DFT results

Formula	Space group	Case	Functional	Remark	E_form [eV per atom]	experiment
Cd4Zn4SeTe7	Pm	-	rSCAN	doubtful: it includes the strain energy of another functional's geometry	-0.56	-
emplectite CuBiS2	-	-	DFT (LDA)	doubtful: it includes the strain energy of another functional's geometry	-0.37	formation enthalpy = -138.2 kJ/mol, or -0.3581 eV/atom (298 K, EMF)
InGaN2	Pmc21	-	MACE-MPA-0+D3(BJ) (machine-learned potential)	-	-0.32	-
antifluorite Na2S	Fm-3m	-	MACE-MPA-0 (machine-learned potential)	-	-1.09	formation enthalpy = -366.2 kJ/mol (298 K, evaluated thermochemical data)
SiGeO4	C2221	-	PBE+D3(BJ)	-	-2.10	-
Hg3Zn2CdS3Se3	P31m	-	MACE-MPA-0 (machine-learned potential)	-	-0.43	-
Cu5SbAsO10	P1	-	DFT-r2SCAN	-	-0.95	-
CdMg3SeTe2S	Pmm2	-	DFT-PBEsol	-	-0.90	-
Ag4SO	P-43m	-	DFT-PBE	-	-0.09	-
AlN	F-43m	-	SCAN	doubtful: it includes the strain energy of another functional's geometry	-1.68	AlN (P63mc): formation enthalpy = -318 kJ/mol, or -1.648 eV/atom (298.15 K)
In2B2AlSb5	C2221	-	DFT (LDA)	doubtful: it includes the strain energy of another functional's geometry	0.27	-
ScYO3	C2/m	-	DFT (LDA)	doubtful: it includes the strain energy of another functional's geometry	-3.94	-
SnSTe	P3m1	free-standing 2D crystal, 1 layer	PBE+D3(BJ)	-	-0.15	-
In2GaAl3P3N3	Cm	-	SevenNet-0 (machine-learned potential)	-	-0.41	-
4H-SnS2	-	free-standing 2D crystal, 1 layer	MACE-MPA-0+D3(BJ) (machine-learned potential)	-	-0.46	-
La3YO4I4	I4mm	-	PBE+D3(BJ)	-	-2.99	-
ScGa2AlN4	P2/m	-	DFT-PBE	-	-0.71	-
1T-SnSe2	P-3m1	-	PBE+D3	-	-0.34	formation enthalpy = -124.7 kJ/mol, or -0.4308 eV/atom (298 K)
Mg3CuCl8	P2/m	-	PET-OMat-S (machine-learned potential)	doubtful: it includes the strain energy of another functional's geometry	-1.67	-
AlF3	Cmcm	-	PBEsol+D3(BJ)	doubtful: it includes the strain energy of another functional's geometry	-3.51	AlF3 (R-3c): formation enthalpy = -1504 kJ/mol (298 K)
Ni3PdGe2Si2	Pm	-	DFT-PBEsol	-	-0.47	-
Zr2SnGeO8	I-42m	-	DFT-PBE	-	-2.45	-
Y4AsPSe3	P-6m2	-	TPSS	-	-1.50	-
In2AlP3	P3m1	-	DFT-r2SCAN	doubtful: it includes the strain energy of another functional's geometry	-0.47	-
WMo3Te3S2Se3	Pm	-	PET-OMAD-S (machine-learned potential)	doubtful: it includes the strain energy of another functional's geometry	-0.55	-
HfTi3Si8	C222	-	optB88-vdW	doubtful: it includes the strain energy of another functional's geometry	-0.41	-
BaSrHf2O6	I-42m	-	DFT-PBE	doubtful: it includes the strain energy of another functional's geometry	-3.42	-
Ta2NbVSe16	I422	-	DFT-r2SCAN	doubtful: it includes the strain energy of another functional's geometry	-0.53	-
GaAl3O6	R3	-	MACE-MPA-0 (machine-learned potential)	-	-2.87	-
Ga2AlSb3	Imm2	-	PBE+D3(BJ)	doubtful: it includes the strain energy of another functional's geometry	-0.11	-
MnCo4Ni3	P-4m2	-	DFT-PBE	-	0.00	-
HfSnS2Se2	Pm	free-standing 2D crystal, 1 layer	PET-OMat-S+D3(BJ) (machine-learned potential)	-	-0.85	-